r2SCAN meta-GGA run on MAX-phase CGaV2, Hf-on-Ga substitution (Hf_Ga), 1 in every 8 substituted finished: lattice constant a = 2.909 angstrom, length of lattice vector c = 13.05 angstrom, mean dopant-site bond length (CN = 12) = 2.859 angstrom, relative variation of the volume per atom = 1.595 %
r2SCAN meta-GGA run on Ru5Rh3Co4 [P3m1], Pt substituting for Rh (site 3 of 3), 11.1% Pt finished: lattice constant a = 2.669 angstrom, length of lattice vector c = 25.02 angstrom, mean dopant-site bond length (CN = 12) = 2.670 angstrom, relative variation of the volume per atom = 0.344 %
DFT (PBEsol) run on Al4Cr [I4/m] finished: lattice constant a = 6.437 angstrom, length of lattice vector c = 3.442 angstrom, density ρ = 3.724 g cm⁻³, avg. NN distance rNN = 2.620 angstrom, closest atom–atom distance = 2.620 angstrom
r2SCAN meta-GGA run on Al3Ga4InP8 [P-42m], Ge-on-P substitution (GeP) (next to 1 Al, 2 Ga and 1 In), 1 in every 16 substituted finished: lattice constant a = 5.505 angstrom, length of lattice vector c = 11.18 angstrom, mean dopant-site bond length (CN = 4) = 2.477 angstrom, relative variation of the volume per atom = 0.797 %
r2SCAN+rVV10 run on MnMo6Te6 [C2/m] (remark: not the ground state) finished: lattice constant a = 17.85 angstrom, lattice constant b = 4.549 angstrom, length of lattice vector c = 9.332 angstrom
r2SCAN meta-GGA run on Sc2GaAl3N6 [P4mm], Ca substituting for Sc (site 1 of 2), 1 in 8 finished: lattice constant a = 3.030 angstrom, length of lattice vector c = 12.74 angstrom, mean dopant-site bond length (CN = 6) = 2.248 angstrom, relative variation of the volume per atom = 1.281 %
r2SCAN meta-GGA run on GaSb3SnZn [Imm2] finished: lattice constant a = 4.432 angstrom, lattice constant b = 4.454 angstrom, length of lattice vector c = 18.69 angstrom
DFT (PBEsol) run on Co2Ni2Pt3 [R3m] finished: lattice constant a = 2.645 angstrom, length of lattice vector c = 44.24 angstrom
r2SCAN meta-GGA run on AsMnPd5 [P4/mmm], Ge-on-As substitution (GeAs), 1 in every 4 substituted finished: lattice constant a = 3.961 angstrom, length of lattice vector c = 6.939 angstrom, mean dopant-site bond length (CN = 8) = 2.492 angstrom, relative variation of the volume per atom = -0.128 %
r2SCAN meta-GGA run on LaNbO4 [I41/a] finished: lattice constant a = 5.403 angstrom, length of lattice vector c = 11.61 angstrom, density ρ = 5.799 g cm⁻³, avg. NN distance rNN = 1.974 angstrom, average distance from La to its 8 nearest neighbors = 2.507 angstrom; vs expt.: LaNbO4 (monoclinic, C2/c): density = 5.906 g/cm³ (powder, X-ray density, XRD unit cell)
HSE06 hybrid DFT run on GeSe2 [I-42d] finished: lattice constant a = 6.013 angstrom, length of lattice vector c = 9.518 angstrom; vs expt.: a = 5.731, c = 9.691 Å (powder X-ray diffraction)
r2SCAN meta-GGA run on Al2HfPd4Ti [P-6m2], Si-on-Al substitution (SiAl), 1 in every 8 substituted finished: lattice constant a = 4.225 angstrom, length of lattice vector c = 8.394 angstrom, mean dopant-site bond length (CN = 6) = 2.514 angstrom, relative variation of the volume per atom = -0.481 %